Q: What does PBE+D3(BJ) give for a 2D slab of CdI2-type vanadium ditelluride (3 monolayers)?
A: The work function is 4.6 eV.
Experiment gives VTe2 (P-3m1) a work function of 4.7 eV (film, 1 layer, (001) face, 300 K, synchrotron photoemission).

Q: What does rSCAN give for a (100) film of WP (about 8 Å thick, with Bi for the outermost P)?
A: The work function is 4.5 eV.

Q: What does PBEsol give for the (110) surface of B2 RuAl in Pm-3m (6.3 Å film)?
A: The work function is 4.8 eV.

Q: What does PBE give for a thin (11-20)-oriented layer of aluminum arsenide (around 9 angstroms thick, outermost arsenic swapped out for phosphorus)?
A: The work function is 5.2 eV.